DFT results

ordered Cd₀.₂₅Hg₀.₇₅O in No. 6, +2% (010) biaxial strain, out-of-plane dimension fixed by PET-MAD-S 1.6+D3(BJ) (machine-learned potential) (remark: without LO-TO splitting) → highest phonon wavenumber at q = 0 (without LO–TO splitting) 575 cm^-1
Nb1 S4 Sc1 in No. 12 by optB88-vdW → calculated electronic band gap 0.53 eV
WC-type NbN in P-6m2, -2% uniaxial strain along [11-20] by DFT (r2SCAN) → average strain perpendicular to the loading direction 0.430 %
Y4HfZrN6 in C2/m, -1.2% biaxial strain in the (001) plane by DFT (r2SCAN) → lowest zone-center optical phonon frequency (negative if imaginary) 126.7 cm^-1
Nb1 O1 in No. 221 by r2SCAN+D3(BJ) → N(E) within ~0.2 eV of E_F 0.329 states/eV per atom
Fe1 Pd1 in No. 141, +0.5% (001) biaxial strain by hybrid DFT (HSE06) → N(E) within ~0.2 eV of E_F 0.631 states/eV per atom, degree of spin polarisation around E_F -63.77 %, maximum local spin moment 3.517 Bohr magnetons, energy difference ΔE with respect to the unstrained lattice 0.201 meV/atom, average in-plane normal stress (+ tensile, − compressive) 0.759 GPa; vs measured: unstrained Fe1 Pd1 (P4/mmm): ordered moment = 3.01 μB (for Fe, extrapolated from room temperature to 0 K, by neutron diffraction)
ordered Sn₀.₅Ge₀.₅Se₂ in No. 12, +1.5% (100) biaxial strain, out-of-plane dimension fixed by rVV10 → lowest zone-center optical phonon frequency (negative if imaginary) 54.93 cm^-1
As1 Ga1 Hf4 N2 in No. 187 by OFR2 (remark: doubtful: it includes the strain energy of another functional's geometry) → formation enthalpy -1.33 eV per atom
InGaSe2Te in Cm, -2.25% biaxial strain in the (001) plane by r2SCAN+D3(BJ) → energy difference ΔE with respect to the unstrained lattice 10.25 meV/atom, average in-plane normal stress (+ tensile, − compressive) -2.690 GPa
Ir1 Pt2 Sn1 in No. 123 by r2SCAN+rVV10 → N(E) within ~0.2 eV of E_F 0.526 states/eV per atom, average electron speed at the Fermi level 3.465 10⁵ m/s
F2 Se1 Th1 in No. 59, keeping the ThSF₂ lattice by DFT (r2SCAN) → calculated electronic band gap 2.64 eV
Al1 C2 W1 in No. 156 by RPA@r2SCAN → formation enthalpy 0.30 eV per atom
LaPdHgGa2 in F222 by DFT (PBEsol) → N(E) within ~0.4 eV of E_F 0.609 states/eV per atom, highest Γ-point phonon frequency of the simulation cell 226.6 cm^-1
InGa3As2Sb2 in R3m by DFT (r2SCAN) → cell length a 4.248 Å, unit cell dimension c 41.89 Å, volumetric mass density 5.459 g/cc, average distance from each atom to its closest neighbor 2.551 Å, shortest As–neighbor distance in the first coordination shell 2.453 Å, maximum distance from As to its first-shell neighbors 2.557 Å
Cu3Au-type Pt₃In, ε_[001] = +1.2%, uniaxial by PET-OMat-S (machine-learned potential) → V/N 16.6 Å3/atom; vs measured: unstrained Pt3In (Pm-3m): volume = 15.86 Å³/atom (diffraction)
Co1 Ge1 V1 in No. 216 by DFT (r2SCAN) → calculated minimum direct energy gap 1.604 eV
Bi2 Br1 O4 Tm1 in No. 123, +1.5% (001) biaxial strain by PBEsol+U+SOC → magnetic moment per atom 0.17 μB/atom
Cd1 Hg5 S2 Se4 in No. 1 by DFT (r2SCAN) → cell length a 7.450 Å, b lattice parameter 7.454 Å, unit cell dimension c 7.461 Å, volumetric mass density 7.335 g/cc, average distance from each atom to its closest neighbor 2.599 Å, shortest Se–neighbor distance in the first coordination shell 2.663 Å
Al1 Ga2 P3 in No. 156, +2% (0001) biaxial strain by hybrid DFT (HSE06) → calculated minimum direct energy gap 2.404 eV
Al2 As3 Ga2 P1 in No. 42, +0.75% (001) biaxial strain by DFT (PBEsol) (remark: doubtful) → ε_s 13.1
Mn2FeSn in F-43m by r2SCAN+rVV10 → magnetic moment per atom 2.29 μB/atom; vs measured: Mn2FeSn (alloy, P63/mmc): saturation moment per atom = 1.045 μB (5 K, neutron powder diffraction)
Al3 Pt1 Ti1 W1 in No. 38 by PET-MAD-S 1.6 (machine-learned potential) → formation enthalpy -0.55 eV per atom
anatase-type ZrO₂, at a pressure of 4 GPa by hybrid DFT (HSE06) → calculated electronic band gap 5.64 eV; vs measured: ZrO2 (phase not stated) at ambient pressure: band gap = 5.8 eV (indirect)
C1 Hf1 N1 Ta1 in No. 160 by hybrid DFT (HSE06) → N(E) within ~0.2 eV of E_F 0.246 states/eV per atom, average electron speed at the Fermi level 8.822 10⁵ m/s
alpha-quartz GeO2 in P3121, +0.8% uniaxial strain along [1-100] by hybrid DFT (HSE06) → calculated minimum direct energy gap 5.524 eV; vs measured: unstrained GeO2 (hexagonal, quartz type, P3121): band gap = 6.6 eV
FeCdSn2SbAs3 in Cm by DFT (r2SCAN) (remark: not the ground state) → volumetric mass density 5.552 g/cc, average distance from each atom to its closest neighbor 2.533 Å, cell length a 8.496 Å, b lattice parameter 8.621 Å, unit cell dimension c 7.450 Å, cell angle beta (conventional cell) 124.4 degrees
Al1 F9 Sc2 in No. 164, -1.6% (0001) biaxial strain by r2SCAN+D3(BJ)-ATM → energy difference ΔE with respect to the unstrained lattice 2.794 meV/atom, average in-plane normal stress (+ tensile, − compressive) -1.923 GPa
As4 Ge1 Mg2 Sn1 in No. 82 by hybrid DFT (HSE06) → V/N 26.2 Å3/atom
B2 Ga5 In1 N8 in No. 160 by hybrid DFT (HSE06) → V/N 10.5 Å3/atom
Hg2 Sn1 Te4 Zn1 in No. 25 by DFT (r2SCAN) (remark: without LO-TO splitting) → highest phonon wavenumber at q = 0 (without LO–TO splitting) 194 cm^-1
Au4 Ba2 Ga4 Hf1 Zr1 in No. 44 by BEEF-vdW → N(E) within ~0.4 eV of E_F 0.487 states/eV per atom, excess enthalpy over a mechanical mixture of P-6m2 BaHfAu₂Ga₂ and P-6m2 BaZrAu₂Ga₂ -0.034 meV/atom
C1 Mg1 N2 in No. 166, +1% (0001) biaxial strain by DFT (PBEsol) → ε_s 8.5